Crystal & Symmetry & System & Theory & Result & experimental value \\
\hline
SrZn5 & #191 & - & r2SCAN & shear modulus 37 GPa; Young's modulus 92 GPa & - \\
InSn2SbO8 & #71 & - & r2SCAN & density 6.84 g/cm³; energy above competing phases 22 meV/atom; cohesive energy 4.62 eV/atom & - \\
LiCu2TaTe4 & #111 & temperature: 600, bands: hse06, carriers: holes, doping: 19 & AMSET without the carriers' screening of phonons (r²SCAN's bands fitted to HSE06's, with spin-orbit coupling) & Seebeck coefficient with 10¹⁹ holes per cm³ at 600 K by AMSET 385 μV/K; peak power factor with holes at 600 K by AMSET along the best axis 24.9 μW/(cm K²); ratio of the best axis's peak power factor with holes at 600 K by AMSET to the worst axis's at that doping 18.8 & - \\
Bi14O20(SO4) & #8 & - & HSE06 & electronic permittivity 4.53; lowest optical vibration at Γ -18 cm⁻¹; highest vibration at Γ, with the longitudinal shift 1148 cm⁻¹ & - \\
Ga3Mo4Se11 & P321 & - & r²SCAN+rVV10 & density 5.97 g/cm³; energy above competing phases 9 meV/atom; cohesive energy 4.21 eV/atom & - \\
V2TcC & #166 & - & r2SCAN & bulk modulus 272 GPa & - \\
CuScO3 & Pnma & - & r²SCAN+U+rVV10 & bulk modulus 203 GPa & - \\
Ir3Ge & I4/mcm & - & r2SCAN & volume 14.3 Å³/atom & - \\
Bi2MoO6 & Pca21 & - & r2SCAN & volume 13.9 Å³/atom & volume = 13.59 Å³/atom (diffraction) \\
Se5S & #5 & - & r²SCAN+D4 & volume 27.1 Å³/atom & - \\
sodium niobate & #148 & - & r²SCANh & formation energy -2.72 eV/atom & NaNbO3 (orthorhombic, Pbcm): formation enthalpy = -1287 kJ/mol (298 K) \\
purple plague (AuAl2) & #225 & spin-orbit: if heavy & the bands' velocities (r²SCAN, with PBEsol's spin-orbit correction) & plasma energy in r2SCAN, with any correction for spin-orbit coupling 7.04 eV & - \\
NaCaPbInSe4 & Imma & - & r2SCAN & static dielectric constant 129.7 & - \\
BiInS2 & P21/m & - & optB86b-vdW & density 6.14 g/cm³; energy above competing phases 23 meV/atom; states at Fermi level 0.15 per eV per atom & - \\
HgZnTe2 & #122 & temperature: 900, bands: hse06, carriers: holes, doping: 19 & AMSET without the carriers' screening of phonons (r²SCAN's bands fitted to HSE06's, with spin-orbit coupling) & Seebeck coefficient with 10¹⁹ holes per cm³ at 900 K by AMSET 408 μV/K; peak power factor with holes at 900 K by AMSET 15.1 μW/(cm K²); peak power factor with holes at 900 K by AMSET along the best axis 15.3 μW/(cm K²); ratio of the best axis's peak power factor with holes at 900 K by AMSET to the worst axis's at that doping 1.0; peak figure of merit with holes at 900 K for an assumed lattice 0.80 & - \\
PaRuGe & #63 & - & r2SCAN & bulk modulus 165 GPa & - \\
MgZnO2 & #156 & temperature: 300 & Boltzmann equation in r²SCAN & mean lattice thermal conductivity at 300 K by the Boltzmann equation in r2SCAN 45.91 W/(m K); lattice thermal conductivity in r2SCAN at 300 K in the worst direction 35.5 W/(m K); ratio of the best direction's lattice thermal conductivity to the worst's at 300 K by the Boltzmann equation in r2SCAN 1.44; mean width of the phonons, as a share of their frequency, at 300 K by the Boltzmann equation in r2SCAN 0.85 %; share of the lattice thermal conductivity that is tunnelling between modes at 300 K by the Boltzmann equation in r2SCAN 0.25 % & - \\
CaCoIr3Sn2Sb10 & #1 & - & r2SCAN & shear modulus 60 GPa; Young's modulus 150 GPa & - \\
KNaMo2O4 & #166 & - & r²SCAN+U & formation energy -1.95 eV/atom & - \\
CdZnGeSe4 & #82 & carriers: holes, per-atom: 0.1 & r2SCAN & superconducting temperature with 0.1 holes per atom in r2SCAN 2.0 K; superconducting temperature by anisotropic theory with 0.1 holes per atom in r2SCAN 2.2 K; electron-phonon coupling λ with 0.1 holes per atom in r2SCAN 0.60; logarithmic mean energy of the phonons that couple with 0.1 holes per atom in r2SCAN 8.9 meV & - \\
potassium & #194 & - & r2SCAN & phonon-limited resistivity at 300 K along the best direction in r2SCAN 3.38 μΩ cm & - \\
Sc3Al4Se & P4/mmm & - & r2SCAN & formation energy -0.77 eV/atom & - \\
Na7CN2 & R-3m & - & r2SCAN & volume 28.0 Å³/atom & - \\
Zn2Sn2As3P & #5 & - & r²SCAN+rVV10 & calculated band gap 0.58 eV & - \\